- Ca2BeSbBi in Cmc2_1, no. 36: PBEsol average volume per atom 26.3 Å3/atom
- SnGeSSe in R3m, no. 160, P = 1.5 GPa: r2SCAN average volume per atom 23.5 Å3/atom
- Hf2Si in I4/mcm: HSE12s average volume per atom 18.7 Å3/atom
- MgTi2O4 in Fd-3m, +2% biaxial strain in the (110) plane: r2SCAN average volume per atom 11.0 Å3/atom
- zinc-blende ZnS in F-43m, -2% uniaxial strain along [001]: PBEsol average volume per atom 19.1 Å3/atom [lab value: unstrained ZnS (F-43m): volume 19.78 Å³/atom (diffraction)]
- Cd3PBrI2 in Pm, no. 6, ε_[010] = -1.5%, uniaxial: PBEsol average volume per atom 34.1 Å3/atom
- In4NPAs2 in R3m, no. 160, ε_[1-100] = -2%, uniaxial: SevenNet-0 (machine-learned potential) average volume per atom 24.9 Å3/atom
- Al3PAs2 in P3m1, no. 156, (0001)-plane biaxial strain: +2.4%: PBEsol average volume per atom 22.8 Å3/atom
- ordered V3W0.5Mo0.5 in P4/mmm, no. 123: LAK average volume per atom 14.5 Å3/atom
- CuSrLiF6 in P312, no. 149: SevenNet-0 (machine-learned potential) average volume per atom 13.7 Å3/atom
- zirconium fluoride (ZrF4) in Fdd2, no. 43: SevenNet-0 (machine-learned potential) (remark: doubtful: it relaxed to a cell whose proportions differ from the given one's by over 8%) average volume per atom 16.5 Å3/atom [lab value: ZrF4 (P42/m): volume 12.04 Å³/atom (293 K, diffraction)]
- zinc chromate (ZnCrO4) in P2/c, no. 13: PBEsol average volume per atom 9.9 Å3/atom